## wurtzite LiBr
HSEsol results
calculated largest gap near EF: 6.023 eV
calculated electronic gap between occupied and empty levels: 6.023 eV
measured: LiBr (Fm-3m): optical gap = 7.2 eV (lowest absorption peak)